DFT results

Ba3N (No. 193), uniaxial strain ε = +1% along [0001]
functional: PBE+D3
density of electronic states g(E) within roughly 0.2 eV on either side of the Fermi level: 0.718 states/eV per atom
strain energy E_s: 0.779 meV per atom
uniaxial normal stress (compression negative): 0.510 GPa

TaCu2 (No. 227)
functional: DFT-r2SCAN
remark: doubtful: it includes the strain energy of another functional's geometry
ΔE_f: 0.16 eV atom⁻¹

Cs2CdSe2O6 (No. 166)
functional: PW91
electron effective mass m*: 0.61 m_0

3C-carborundum (No. 216)
functional: DFT-PBE
atomic volume: 10.5 Å3/atom
experiment: volume = 10.35 Å³/atom (diffraction)